Simulation summary

La2SSe2 in P-6m2, No. 187, neutral selenium vacancy, pure-element reservoirs, 35-atom supercell
functional: MACE-MPA-0 (machine-learned potential)
formation energy: 1.8 eV

CsBaI3 in Pnma, No. 62, (010) surface plane, thickness t = 5.2 Å
functional: DFT (r2SCAN)
surface energy: 0.1 J/m²

ordered Ba0.5Sr0.5F2 in P4/nmm, No. 129, (100) surface plane, thickness t = 4.2 Å
functional: DFT (PBEsol)
electron affinity: 1.1 eV

Ta2NbC3 in Immm, No. 71
functional: DFT (PBEsol)
density: 12.37 g/cm³
mean distance to the nearest neighbour: 2.216 Å
lattice constant a: 3.141 Å
lattice constant b: 4.447 Å
lattice constant c: 9.432 Å
mean distance from Ta to its 6 nearest neighbours: 2.218 Å

KLaTi2O6 in Amm2, No. 38
functional: DFT (PBE)
lattice constant a: 7.857 Å
lattice constant b: 5.585 Å
lattice constant c: 5.606 Å

BiSb3Se3Te3 in Cm, No. 8, neutral antimony antisite on the selenium site (next to 3 Bi and 3 Sb), pure-element reservoirs, 30-atom supercell
functional: PET-OMat-S+D3(BJ) (machine-learned potential)
formation energy: 1.2 eV

wurtzite AlP, (11-20) surface plane, thickness t = 9.7 Å
functional: DFT (PBEsol)
calculated smallest direct gap: 1.826 eV
experiment: bulk AlP (F-43m): smallest direct gap = 3.62 eV (experimental value from Madelung's handbook)

LaRu2Si2 in I4/mmm, No. 139, gallium substitutional on silicon, site fraction 1/10
functional: DFT (r2SCAN)
lattice constant a: 4.250 Å
lattice constant c: 9.958 Å
mean distance from the doped site to its 4 nearest neighbours: 2.486 Å
change in volume per atom: 0.735 %